NiCoO<sub>2</sub> (R-3m)
functional: SevenNet-0 (machine-learned potential)
average volume per atom: 10.0 A^3/atom

NiAs-type MnSe
functional: r2SCAN
maximum atom-resolved spin moment: 4.327 μ_B

Na<sub>3</sub>BrI<sub>2</sub> (P-3m1), +2% biaxial strain parallel to (0001)
functional: PBE
computed direct band gap: 3.388 eV

zinc-blende SiC
functional: PBEsol
computed direct band gap: 4.428 eV
observed: smallest direct gap = 6.0 eV (3C, 298 K)

AlSb (F-43m), +3% biaxial strain parallel to (111)
functional: PBEsol
average volume per atom: 30.6 A^3/atom
observed: unstrained AlSb (F-43m): volume = 28.86 Å³/atom (diffraction)

rock-salt WC
functional: MACE-MPA-0 (machine-learned potential)
average volume per atom: 10.2 A^3/atom
observed: WC (P-6m2): volume = 10.38 Å³/atom (300 K, diffraction)

AlB<sub>2</sub>As<sub>3</sub> (Amm2)
functional: HSEsol
computed direct band gap: 1.285 eV

Pb<sub>3</sub>Ta<sub>3</sub>C<sub>4</sub>Ge<sub>2</sub> (P3m1)
functional: r2SCAN
remark: doubtful: it includes the strain energy of another functional's geometry
formation energy from the elements: 0.64 eV per atom